Simulation summary

With RPBE, we obtain for P substituting for Se (next to 1 Mg and 3 Zn) in MgZnSe2 [P3m1] (under -0.8% of biaxial strain in the (0001) plane, 1 in 18) (remark: doubtful: it includes the strain energy of another functional's geometry) a substitution energy of 2.11 eV.
With DFT (PBE), we obtain for neutral antisite magnesium on the indium sublattice (next to 10 In and 2 Mg) in hexagonal In5Mg [#189] (supercell of 36 atoms) a density of states within about 0.4 eV of the Fermi energy of 0.479 states/eV per atom.
Calculations on the (001) surface of TiGe2O6 [C2] (11.7 Å film) with LDA+U yield an ionisation energy of 8.52 eV.
Calculations on In2BrI [Amm2] with rVV10 yield a me* of 0.21 mₑ.
Calculations on the rhombohedral Al2AsBi (11-20) surface [#160] (t_film = 4.3 Å) with DFT (PBEsol) yield an ionisation energy of 4.94 eV.
With MACE-MPA-0 (machine-learned potential), we obtain for a neutral silicon-site vacancy (site 1 of 4) in orthorhombic Si4TiZr [#38] (30-atom supercell, elemental reference states) a formation enthalpy of 1.24 eV.
Calculations on Sn2InSbSe5 [Cm] with revPBE yield a density of states within about 0.4 eV of the Fermi energy of 0.244 states/eV per atom.
With DFT (PBE), we obtain for a neutral indium interstitial in rhombohedral AlInN2 [#160] (28-atom supercell, elemental reference states) a formation enthalpy of 6.75 eV.
With WC, we obtain for cubic MgSe4Zn3 [#215] a cell volume per atom of 23.3 A^3/atom.
With PBE+D3(BJ), we obtain for hexagonal indium monosulfide [#194] an a-axis lattice constant of 3.883 Å, a lattice constant c of 16.18 Å, a ρ_calc of 4.618 g/cm3, an average nearest-neighbor distance of 2.535 Å and an average layer spacing d_avg of 8.090 Å. Measurements on InS (orthorhombic, Pnnm) find a density of 5.2 g/cm³ (298 K).
With GLLB-SC, we obtain for rhombohedral MgSSeZn [#160] a theoretical minimum vertical band gap of 3.187 eV.
Calculations on BiSb3Se6 [R3m] with SCAN (remark: doubtful: the k-points may have missed a band edge, or a crossing of bands) yield a theoretical HOMO-LUMO energy gap ΔEHL of 0.080 eV.
Calculations on monoclinic BiSbTe3 [#12] with PBE+D3(BJ) yield a cell volume per atom of 32.4 A^3/atom.
Calculations on VWN2 [Imm2] with PET-OMat-S (machine-learned potential) yield a bulk modulus B0 of 364 GPa.
Calculations on a slab cut parallel to the (110) plane of Co2Pd (≈7-Å-thick layer, film plane {100} in the underlying cubic frame, outermost Pd exchanged for Cu) with DFT (PBEsol) yield a density of states within about 0.2 eV of the Fermi energy of 0.925 states/eV per atom, a spin polarization near EF of -66.30 % and a maximum spin magnetic moment on a single atom of 1.869 μ_B.
With DFT (PBEsol), we obtain for the trigonal BGaSb2 (11-20) surface [#156] (t_film = 6.0 Å) a work function Φ of 4.16 eV.
Calculations on an atomically thin sheet of Br6CrV with PET-OMat-S (machine-learned potential) (remark: doubtful: the cell and its end members may not have kept one structure) yield a mixing enthalpy ΔH_mix with respect to CrBr3 and VBr3 in the same 2D structure of 6.513 meV per atom.
With r²SCAN+rVV10, we obtain for rhombohedral GST124 [#160] a cell volume per atom of 31.1 A^3/atom.
Calculations on Cd2P3I [C2/c] with DFT (PBEsol) yield a theoretical band-gap energy of 1.05 eV. Measurements on it find a band gap of 1.74 eV (powder).
Calculations on SnSiC2 [P-4m2] with DFT (PBE) (remark: doubtful) yield a ⟨ε∞⟩ of 8.552 and a direction-averaged n(0) of 2.924.
With DFT (PBE), we obtain for the monoclinic Cl2Ni3P2 (010) surface [#12] (t_film = 7.9 Å) a work function Φ of 5.45 eV.
Calculations on the (010) surface of AlNbO4 [Cmmm] (9.9 Å film) with DFT (PBE) yield an ionisation energy of 7.06 eV.
Calculations on an atomically thin sheet of trigonal vanadium disulfide [#164] (2-layer) with DFT (PBE) yield a work function Φ of 5.50 eV.
With PBE+D3(BJ), we obtain for an atomically thin sheet of trigonal BrPZn2 [#156] (2-layer) (remark: doubtful) an electron affinity of 3.94 eV.